Computed values

As4 Ga3 In2 Sb1 (space group Imm2) by HSE06 → computed direct band gap 0.328 eV
Li2 S1 Te3 Tl2 (space group C2), +1% isotropic strain within the (001) plane by evGW@r2SCAN → computed direct band gap 1.642 eV
Mg5 Te6 Zn1 (space group P-31m), uniaxially strained by +2% along [0001] by r²SCAN → computed direct band gap 0.354 eV
As1 Na3 Sb2 Sr3 (space group P-62m) by RS-DDH → computed direct band gap 1.677 eV
pyrochlore Lu2Ti2O7 (space group Fd-3m), -0.5% biaxial strain in the (001) plane by DD-RSH-CAM+SOC → computed direct band gap 5.500 eV
Be1 Mg2 S4 Zn1 (space group R3m) by HSE06 → computed direct band gap 4.066 eV
BeZn3O4 (space group I-42m), at 2.5 GPa by HSE06 → computed direct band gap 3.415 eV
A-type Y2O3 (space group P-3m1) by LC-ωPBE → computed direct band gap 11.59 eV [expt.: Y2O3 (bixbyite, Ia-3): band gap 5.5 eV]
Mg1 S3 Te1 Zn3 (space group Pmn2₁) by DD-PBE0 → computed direct band gap 3.331 eV
tetradymite (Bi2Te2S) (space group R-3m), -2% uniaxial strain along [11-20] by rVV10 → computed direct band gap 0.206 eV [expt.: unstrained Bi2Te2S (R-3m): band gap 0.22 eV (polycrystal, from the Seebeck coefficient against temperature)]
BiGaF6 (space group R-3) by PBE0+SOC → computed direct band gap 6.716 eV
Mg1 O4 S1 (space group I-4), uniaxially strained by +1% along [001] by LDA → computed direct band gap 5.471 eV
YWN3 (space group R3c), -3% uniaxial strain along [11-20], other dimensions held by DD-PBE0+SOC → computed direct band gap 2.011 eV
La2 O6 Sr1 Ti1 (space group C2/m) by HSE06 → computed direct band gap 4.865 eV
RbKPtF6 (space group P312) by DD-RSH-CAM → computed direct band gap 10.38 eV
F4 Sb1 Tl1 (space group C2), +2% isotropic strain within the (001) plane by PBEsol → computed direct band gap 4.030 eV
BaAu2Te2 (space group I4/mmm) by HSE06 → computed direct band gap 0.900 eV
Al3 As6 Ga4 P1 (space group R3m), uniaxially strained by +3% along [0001] by PBEsol → computed direct band gap 0.699 eV
Al4 As1 P1 Sb2 (space group R3m) by HSE06 → computed direct band gap 1.221 eV
As2 F2 Hf1 O6 (space group P-3m1), using the HfP₂O₆F₂ cell parameters by r2SCAN+rVV10 → computed direct band gap 4.858 eV
ZnZrO3 (space group Pnma) by HSE06 → computed direct band gap 4.854 eV
Al1 Ga1 In4 N6 (space group Pm), +2% uniaxial deformation along [100], cell otherwise fixed by r²SCAN → computed direct band gap 0.419 eV
K2Cd2OSe2 (space group C2/m) by WC → computed direct band gap 1.229 eV
Al1 In3 P2 Sb2 (space group Cmm2), using the In₃AlP₂As₂ cell parameters by evGW0@r2SCAN → computed direct band gap 1.070 eV